Simulation summary

| Compound | Space group | Case | observed | Theory | Result |
|---|---|---|---|---|---|
| ZrSi3O8 | C2/m | - | - | PBE0 | calculated bandgap energy 5.65 eV |
| In3Y2Cd3 | P-6m2 | - | - | GGA-PBEsol | formation enthalpy -0.11 eV per atom |
| PdNi | R-3m | - | - | LDA (VWN) | net spin moment 0.48 μ_B/atom |
| Th | Fm-3m | started as fcc | volume = 32.86 Å³/atom (diffraction) | DFT-LDA | volume per atom 29.9 Å^3/atom |